Calculated properties

BiIrLiAsO6 (R3) | PBEsol | G_VRH: 44.70 GPa | aggregate Young's modulus Y (VRH): 115.8 GPa | C11: 240.6 GPa | C12: 117.4 GPa | C13: 57.08 GPa | C33: 77.89 GPa
TaRuRhNi (Pmmm) | MACE-MPA-0 (machine-learned potential) | G_VRH: 132.9 GPa | aggregate Young's modulus Y (VRH): 343.2 GPa | VRH Poisson's ratio: 0.291 | polycrystalline longitudinal elastic wave velocity vl: 5.873 km s⁻¹ | speed of sound (shear waves, polycrystal): 3.188 km s⁻¹ | Debye temperature from elastic constants: 438.5 K
CdK2Cl2Br2 (I4/mmm) | PBEsol | G_VRH: 8.04 GPa | aggregate Young's modulus Y (VRH): 21.38 GPa | C11: 42.21 GPa | C12: 9.58 GPa | C13: 12.32 GPa
Hf2ZnCd (P4/mmm) | PET-MAD-S 1.6 (machine-learned potential) (remark: doubtful: it relaxed to a cell whose proportions differ from the given one's by over 8%) | G_VRH: 53.97 GPa | aggregate Young's modulus Y (VRH): 137.7 GPa | C11: 164.2 GPa | C12: 72.68 GPa | C13: 73.35 GPa | C33: 153.0 GPa
InAu2Ag (P4/mmm) | PET-OMAD-S (machine-learned potential) (remark: doubtful: it relaxed to a cell whose proportions differ from the given one's by over 8%) | G_VRH: 16.03 GPa | aggregate Young's modulus Y (VRH): 45.94 GPa | C11: 131.0 GPa | C12: 97.68 GPa | C13: 109.1 GPa | C33: 132.3 GPa
PbCaK2O4 (P2/m) | SevenNet-l3i5 (machine-learned potential) | G_VRH: 37.77 GPa | aggregate Young's modulus Y (VRH): 95.05 GPa | VRH Poisson's ratio: 0.258 | polycrystalline longitudinal elastic wave velocity vl: 4.843 km s⁻¹ | speed of sound (shear waves, polycrystal): 2.765 km s⁻¹ | Debye temperature from elastic constants: 360.3 K
RbSr2TaO5 (Immm) | SevenNet-l3i5 (machine-learned potential) | G_VRH: 49.75 GPa | aggregate Young's modulus Y (VRH): 127.1 GPa | VRH Poisson's ratio: 0.277 | polycrystalline longitudinal elastic wave velocity vl: 5.271 km s⁻¹ | speed of sound (shear waves, polycrystal): 2.926 km s⁻¹ | Debye temperature from elastic constants: 380.6 K
GaSr3O (Pm-3m) | PET-OMAD-S (machine-learned potential) | G_VRH: 29.46 GPa | aggregate Young's modulus Y (VRH): 71.39 GPa | C11: 74.29 GPa | C12: 24.73 GPa | C44: 33.07 GPa | VRH Poisson's ratio: 0.211
tellurium(IV) oxide (P212121) | PBEsol | G_VRH: 28.38 GPa | aggregate Young's modulus Y (VRH): 61.85 GPa | VRH Poisson's ratio: 0.090 | polycrystalline longitudinal elastic wave velocity vl: 3.263 km s⁻¹ | speed of sound (shear waves, polycrystal): 2.190 km s⁻¹; vs lab value: TeO2 (P41212): Young's modulus 45 GPa, Poisson's ratio 0.33, transverse speed of sound 0.617 km/s (slow shear mode); TeO2 (paratellurite, P41212): shear modulus 19 GPa (298 K, isotropic average); TeO2 (tetragonal, P41212): longitudinal speed of sound 3.472 km/s (293 K, Hill average from single-crystal constants, ultrasonic pulse)
MgKBO3 (C2/c) | SevenNet-0 (machine-learned potential) | G_VRH: 35.42 GPa | aggregate Young's modulus Y (VRH): 90.85 GPa | VRH Poisson's ratio: 0.283 | polycrystalline longitudinal elastic wave velocity vl: 6.462 km s⁻¹ | speed of sound (shear waves, polycrystal): 3.557 km s⁻¹ | Debye temperature from elastic constants: 514.4 K
Be2HgMgTe4 (P3m1) | PET-MAD-S 1.6 (machine-learned potential) | G_VRH: 20.39 GPa | aggregate Young's modulus Y (VRH): 52.98 GPa | C11: 68.11 GPa | C12: 28.66 GPa | C13: 25.84 GPa | C33: 104.0 GPa
PdRu4Si5 (P4/mmm) | PET-MAD-S 1.6 (machine-learned potential) | G_VRH: 81.11 GPa | aggregate Young's modulus Y (VRH): 215.4 GPa | C11: 344.7 GPa | C12: 108.1 GPa | C13: 172.0 GPa | C33: 280.5 GPa
Ti2TaAl3 (Cmmm) | PET-MAD-S 1.6 (machine-learned potential) | G_VRH: 60.12 GPa | aggregate Young's modulus Y (VRH): 154.7 GPa | VRH Poisson's ratio: 0.286 | polycrystalline longitudinal elastic wave velocity vl: 5.737 km s⁻¹ | speed of sound (shear waves, polycrystal): 3.139 km s⁻¹ | Debye temperature from elastic constants: 411.6 K
AgGaTe2O8 (C2/m) | PBEsol | G_VRH: 19.05 GPa | aggregate Young's modulus Y (VRH): 48.64 GPa | VRH Poisson's ratio: 0.276 | polycrystalline longitudinal elastic wave velocity vl: 3.422 km s⁻¹ | speed of sound (shear waves, polycrystal): 1.902 km s⁻¹ | Debye temperature from elastic constants: 257.3 K
Hg4Se2STe (Amm2) | Stillinger-Weber (force field) | G_VRH: 18.04 GPa | aggregate Young's modulus Y (VRH): 48.50 GPa | max. Γ phonon freq. (computed cell): 323.9 cm^-1 | ΔH_mix relative to Hg4S3Te (Amm2) and Hg4Se3Te (Amm2): 4.426 meV per atom | VRH Poisson's ratio: 0.344 | polycrystalline longitudinal elastic wave velocity vl: 3.059 km s⁻¹
Be2MgS3 (Cc) | PBEsol | G_VRH: 39.31 GPa | aggregate Young's modulus Y (VRH): 101.5 GPa | VRH Poisson's ratio: 0.290 | polycrystalline longitudinal elastic wave velocity vl: 7.594 km s⁻¹ | speed of sound (shear waves, polycrystal): 4.128 km s⁻¹
YPt5As (P4/mmm) | MACE-MPA-0 (machine-learned potential) | G_VRH: 53.42 GPa | aggregate Young's modulus Y (VRH): 146.0 GPa | C11: 239.5 GPa | C12: 168.0 GPa | C13: 140.9 GPa | C33: 258.2 GPa
Hf2NS (P63/mmc) | SevenNet-0 (machine-learned potential) | G_VRH: 66.25 GPa | aggregate Young's modulus Y (VRH): 174.9 GPa | C11: 250.9 GPa | C12: 104.5 GPa | C13: 121.4 GPa | C33: 263.5 GPa
Ag3Sb11 (Cm) | PET-OMat-S (machine-learned potential) | G_VRH: 9.77 GPa | aggregate Young's modulus Y (VRH): 25.76 GPa | VRH Poisson's ratio: 0.318 | polycrystalline longitudinal elastic wave velocity vl: 2.526 km s⁻¹ | speed of sound (shear waves, polycrystal): 1.305 km s⁻¹ | Debye temperature from elastic constants: 133.8 K
TaTlSr2O6 (C2/m) | PBEsol | G_VRH: 50.21 GPa | aggregate Young's modulus Y (VRH): 134.7 GPa | VRH Poisson's ratio: 0.341 | polycrystalline longitudinal elastic wave velocity vl: 5.165 km s⁻¹ | speed of sound (shear waves, polycrystal): 2.535 km s⁻¹
V2WTaC4 (P2/m) | PET-OMat-S (machine-learned potential) | G_VRH: 181.5 GPa | aggregate Young's modulus Y (VRH): 452.5 GPa | VRH Poisson's ratio: 0.246 | polycrystalline longitudinal elastic wave velocity vl: 7.104 km s⁻¹ | speed of sound (shear waves, polycrystal): 4.121 km s⁻¹ | Debye temperature from elastic constants: 632.1 K
Sn2CuAs3 (Cc) | PET-MAD-S 1.6 (machine-learned potential) | G_VRH: 26.66 GPa | aggregate Young's modulus Y (VRH): 69.48 GPa | VRH Poisson's ratio: 0.303 | polycrystalline longitudinal elastic wave velocity vl: 4.079 km s⁻¹ | speed of sound (shear waves, polycrystal): 2.168 km s⁻¹ | Debye temperature from elastic constants: 244.5 K
LuAsSSe3 (P1) | PBEsol | G_VRH: 21.96 GPa | aggregate Young's modulus Y (VRH): 55.16 GPa | VRH Poisson's ratio: 0.256 | polycrystalline longitudinal elastic wave velocity vl: 3.263 km s⁻¹ | speed of sound (shear waves, polycrystal): 1.868 km s⁻¹ | Debye temperature from elastic constants: 217.8 K
Ga3AlP2Bi2 (P3m1) | PET-MAD-S 1.6 (machine-learned potential) | G_VRH: 30.83 GPa | aggregate Young's modulus Y (VRH): 77.99 GPa | C11: 96.55 GPa | C12: 38.62 GPa | C13: 26.45 GPa | C33: 122.4 GPa
ullmannite-type BiIrTe | PET-OMAD-S (machine-learned potential) | G_VRH: 64.54 GPa | aggregate Young's modulus Y (VRH): 163.0 GPa | C11: 215.0 GPa | C12: 64.54 GPa | C44: 58.26 GPa | VRH Poisson's ratio: 0.263
HfS2 (Fd-3m) | PBEsol | G_VRH: 31.51 GPa | aggregate Young's modulus Y (VRH): 76.99 GPa | C11: 75.86 GPa | C12: 31.23 GPa | C44: 39.70 GPa | VRH Poisson's ratio: 0.222
MgHg4Se2Te3 (I-4m2) | SevenNet-0 (machine-learned potential) | G_VRH: 9.54 GPa | aggregate Young's modulus Y (VRH): 26.30 GPa | C11: 48.43 GPa | C12: 24.95 GPa | C13: 33.35 GPa | C33: 45.61 GPa
TlK3Sr2O4 (Cm) | r²SCAN+D3(BJ) | G_VRH: 14.07 GPa | aggregate Young's modulus Y (VRH): 36.38 GPa | max. Γ phonon freq. (computed cell): 425.4 cm^-1 | ΔH_mix relative to SrTl2O2 (R-3m) and SrK2O2 (R-3m): -95.09 meV per atom | VRH Poisson's ratio: 0.293 | polycrystalline longitudinal elastic wave velocity vl: 3.281 km s⁻¹
Zn2Sc3InO8 (R-3m) | MACE-MPA-0 (machine-learned potential) | G_VRH: 64.07 GPa | aggregate Young's modulus Y (VRH): 168.2 GPa | C11: 251.6 GPa | C12: 109.5 GPa | C13: 95.05 GPa | C33: 243.9 GPa
HfZr5In3N3 (Cm) | PET-OMat-S (machine-learned potential) | G_VRH: 71.14 GPa | aggregate Young's modulus Y (VRH): 180.1 GPa | VRH Poisson's ratio: 0.266 | polycrystalline longitudinal elastic wave velocity vl: 5.263 km s⁻¹ | speed of sound (shear waves, polycrystal): 2.974 km s⁻¹ | Debye temperature from elastic constants: 378.8 K
SrRaF2 (R-3m) | PET-MAD-S 1.6 (machine-learned potential) | G_VRH: 18.96 GPa | aggregate Young's modulus Y (VRH): 48.88 GPa | C11: 72.25 GPa | C12: 28.79 GPa | C13: 20.12 GPa | C33: 66.31 GPa
Ni4W (I4/m) | PET-OMAD-S (machine-learned potential) | G_VRH: 98.21 GPa | aggregate Young's modulus Y (VRH): 259.3 GPa | C11: 343.2 GPa | C12: 172.3 GPa | C13: 201.8 GPa | C33: 322.8 GPa; vs lab value: Ni4W (alloy, Fm-3m): Young's modulus 253 GPa (film, nanoindentation)